Simulation summary

With r²SCAN, we obtain for titanium rhodium arsenide (TiRhAs) (F-43m) an average volume per atom of 17 Å3/atom. Measurements on TiRhAs (Pnma) find a volume of 14.88 Å³/atom (diffraction).
With HSE06, we obtain for beta-Ta2N an average volume per atom of 13 Å3/atom.
Calculations on TiSiO4 (Cmmm) with PET-OMAD-S+D3(BJ) (machine-learned potential) (remark: without LO-TO splitting) yield a highest optical phonon frequency at Γ of 857 1/cm.
Calculations on calcium lanthanum palladium arsenide (CaLaPd2As2) (P-3m1) with PBEsol yield an enthalpy of formation of -1.1 eV/atom.
Calculations on hafnium molybdenum nitride (HfMo3N4) (I4/mmm) with HSE06 yield a density of states N(E) averaged over approximately EF ± 0.2 eV of 0.475 states/eV per atom.
With r2SCAN+D3(BJ)-ATM, we obtain for Ca2ZrTiO6 (C2/m) a static dielectric constant ε0 of 80.
Calculations on NbWVO9 (P3m1) with HSE06 yield an average volume per atom of 14 Å3/atom.
Calculations on PbHg3TeSe3 (Cm) with r²SCAN (remark: doubtful: two programs disagree under PBEsol) yield an effective mass of electrons of 0.30 m_0.
Calculations on KLi2AsS4 (I-42m) with HSE06 yield an average volume per atom of 23 Å3/atom.
Calculations on NiAgAl intermetallic (Cmcm) with PET-OMat-S (machine-learned potential) yield an average volume per atom of 15 Å3/atom.
Calculations on BeGeN2 (I-42d) (+1.6% equibiaxial strain in (100)) with r²SCAN yield a min. optical phonon freq. at Γ (imag. as negative) of 263.4 1/cm, an average κL at room temperature of 66.18 W m⁻¹ K⁻¹, a lattice contribution to the thermal conductivity normal to the c axis at room temperature of 61.41 W m⁻¹ K⁻¹, a lattice contribution to the c-axis thermal conductivity at room temperature of 75.70 W m⁻¹ K⁻¹ and a directionally averaged lattice thermal conductivity at room temperature without isotope scattering of 78.51 W m⁻¹ K⁻¹.
With PBEsol, we obtain for GaAl6N3P4 (R3m) an enthalpy of formation of -0.5 eV/atom.
Calculations on NaZnP (P63/mmc) with PBEsol (remark: doubtful) yield a static dielectric constant ε0 of 15.
Calculations on Ga3Al2P2Bi3 (R3m) (on the lattice of Ga3Al2P2Sb3) with r²SCAN yield a mean nearest-neighbour distance of 2.472 angstrom and an avg. NN distance at the Bi site (4 neighbors) of 2.628 angstrom.
Calculations on InGaZnO4 (R3m) (+1% uniaxial strain along [0001]) with PET-OMAD-S+D3(BJ) (machine-learned potential) yield an average κL at room temperature of 18.91 W m⁻¹ K⁻¹, a lattice contribution to the thermal conductivity normal to the c axis at room temperature of 23.05 W m⁻¹ K⁻¹, a lattice contribution to the c-axis thermal conductivity at room temperature of 10.64 W m⁻¹ K⁻¹ and a directionally averaged lattice thermal conductivity at room temperature without isotope scattering of 19.40 W m⁻¹ K⁻¹.
With PBEsol, we obtain for Li2H4O2BrI (Pmm2) a VRH shear modulus G of 12.19 GPa, a VRH-averaged elastic modulus E of 31.39 GPa, a VRH Poisson's ratio of 0.288, a longitudinal wave speed cL in a polycrystal of 3.617 km/s and a transverse acoustic velocity vT in polycrystalline form of 1.974 km/s.
Calculations on Hf4FeNi intermetallic (P4/mmm) with PET-OMat-S (machine-learned potential) yield an elastic tensor component C44 of 41.66 GPa, a VRH Poisson's ratio of 0.341, a longitudinal wave speed cL in a polycrystal of 3.790 km/s, a transverse acoustic velocity vT in polycrystalline form of 1.864 km/s and a Debye temperature ΘD from the average sound velocity of 238.9 K.
Calculations on ZrSn intermetallic (P4/mmm) with BEEF-vdW (remark: doubtful) yield an average vF of 4.656 10⁵ m/s.
With HSEsol, we obtain for calcium palladium boride (CaPd3B) (P4mm) an average volume per atom of 15 Å3/atom.
With MACE-MPA-0 (machine-learned potential), we obtain for hafnium silicide (Hf5Si) (R32) an average volume per atom of 21 Å3/atom.
Calculations on SiTe2 (Ibam) (-0.75% equibiaxial strain in (001)) with LDA yield an average volume per atom of 30 Å3/atom.
With r²SCAN, we obtain for tantalum titanium nickel germanide (TaTiNi2Ge4) (P4mm) (P = 10 GPa) (remark: without LO-TO splitting) a highest optical phonon frequency at Γ of 314 1/cm.
Calculations on Al5AsSb4 (R3m) (-1.6% equibiaxial strain in (0001)) with r²SCAN yield a min. optical phonon freq. at Γ (imag. as negative) of 40.12 1/cm, an average κL at room temperature of 35.23 W m⁻¹ K⁻¹, a lattice contribution to the thermal conductivity normal to the c axis at room temperature of 38.69 W m⁻¹ K⁻¹ and a directionally averaged lattice thermal conductivity at room temperature without isotope scattering of 36.05 W m⁻¹ K⁻¹.
Calculations on TaTiGe2Si2 (C2/m) with MACE-MPA-0 (machine-learned potential) yield a min. optical phonon freq. at Γ (imag. as negative) of 104.3 1/cm.
With r²SCAN, we obtain for ScAlN2 (P4/mmm) (at 6 GPa) an a of 3.025 angstrom, a unit-cell parameter c of 4.288 angstrom, a density of 4.230 g/cc, a mean nearest-neighbour distance of 2.139 angstrom, a shortest Sc–neighbor distance in the first coordination shell of 2.139 angstrom and a longest Sc–X distance (X = first-shell neighbor) of 2.144 angstrom.
Calculations on MgCo3Al2 intermetallic (P4/mmm) with SCAN yield a density of states N(E) averaged over approximately EF ± 0.2 eV of 0.291 states/eV per atom.
Calculations on sodium barium strontium arsenide (Na2BaSrAs2) (P-4m2) with PBEsol (remark: doubtful) yield a static dielectric constant ε0 of 11.
With PBEsol, we obtain for MgTiPtPd intermetallic (F-43m) a min. optical phonon freq. at Γ (imag. as negative) of 90.49 1/cm.
With PBEsol, we obtain for tungsten aluminum gallium sulfide (W2AlGaS8) (Cm) (shear strain of +6.75% between the [010] and [100] directions) (remark: without LO-TO splitting) a highest optical phonon frequency at Γ of 443 1/cm.
With r2SCAN+D3(BJ)-ATM, we obtain for barium strontium aluminum oxide (BaSrAl4O8) (P-31m) an enthalpy of formation of -3.4 eV/atom.
With r²SCAN, we obtain for Cd2SiS4 (I-42m) (+3% strain along [100], no Poisson relaxation) a static dielectric constant ε0 of 9.
Calculations on gallium aluminum nitride (Ga3AlN4) (P3m1) (+2.4% equibiaxial strain in (0001)) with LDA yield a computed Eg of 2.3 eV. Experimentally, Ga3AlN4 (alloy, P63mc) has a band gap of 3.95 eV (film, 106 nm, 300 K, spectroscopic ellipsometry).